First-principles data

[MACE-MPA-0 (machine-learned potential)] ScPd2AgGa2 (space group P-3m1): formation energy per atom = -0.61 eV per atom
[PBEsol] MgScMoO4 (space group Imma, no. 74), Ta(Mo) center, 25% Ta: density of states N(E) averaged over approximately E_F ± 0.4 eV = 0.358 states/eV per atom
[r2SCAN+D3(BJ)-ATM] CaLa4Te5 (space group I4/m), neutral N interstitial, 30-atom cell: density of states N(E) averaged over approximately E_F ± 0.4 eV = 0.492 states/eV per atom
[rev-vdW-DF2] Ge4BiSb3S4Te6 (space group Cm, no. 8): ρ = 5.823 g/cm³, average nearest-neighbour interatomic distance = 2.794 Å, unit-cell parameter a = 34.58 Å, length of lattice vector b = 4.096 Å, lattice parameter c = 7.097 Å, cell angle beta (conventional cell) = 93.86 degrees
[HSE06] Th2NAsO (space group P3m1, no. 156), P(N) center, 1 in 6: unit-cell parameter a = 4.092 Å, lattice parameter c = 7.015 Å, mean distance between the dopant and its 4 nearest neighbours = 2.695 Å, volume change per atom = 3.125 %
[WC] Ca2GeP2 (space group Cmc21, no. 36) (remark: doubtful: the gap is so narrow that the bands may be crossed or inverted): computed direct band gap = 0.652 eV
[HSE06] CaMg5La2 (space group I4/mmm), (100) surface, 7.4 Å film (remark: doubtful: it includes the strain energy of another functional's geometry): surface energy γ = 0.72 J m-2
[WC] Cs2LuAgF6 (space group Fm-3m, no. 225): computed band-gap energy = 3.18 eV
[r2SCAN+rVV10] NiAs-type TiSe, Cr(Ti) center, 1 in 18 (remark: doubtful: the cells may be in different spin or electronic states, so their differences needn't come from the stated change): substitution energy E_sub = 0.81 eV
[HISS] (11-20)-oriented Ir2BiO6 surface (space group P-31m, no. 162), 7.9 Å film (remark: not the ground state): computed band-gap energy = 0.00 eV
[MS2] In6Al2Sb3P3As2 (space group Cm, no. 8) (remark: doubtful: it includes the strain energy of another functional's geometry): formation energy per atom = -0.19 eV per atom
[r2SCAN+D4] (100)-oriented RbHS surface (space group Cmcm, no. 63), 12.2 Å film: E_vac − E_VBM = 4.50 eV
[HSE06] Ti4Ga2CN (space group P-3m1), V substituting for Ti (next to 3 C), 1 in 16 (remark: doubtful: it includes the strain energy of another functional's geometry): substitution energy E_sub = 0.48 eV
[mBEEF] CaYCu2Ge2 (space group P-3m1, no. 164), neutral Cu(Ge) center, 24-atom cell, from the pure elements (remark: doubtful: it includes the strain energy of another functional's geometry): defect formation enthalpy ΔH_f = 1.38 eV
[PBEsol] Ca2Pt2Sn (space group Immm, no. 71): Debye temperature from elastic constants = 244.8 K
[HISS] PbO (space group P212121): computed direct band gap = 3.543 eV [experiment: PbO (P4/nmm): smallest direct gap = 2.84 eV (300 K, optical absorption)]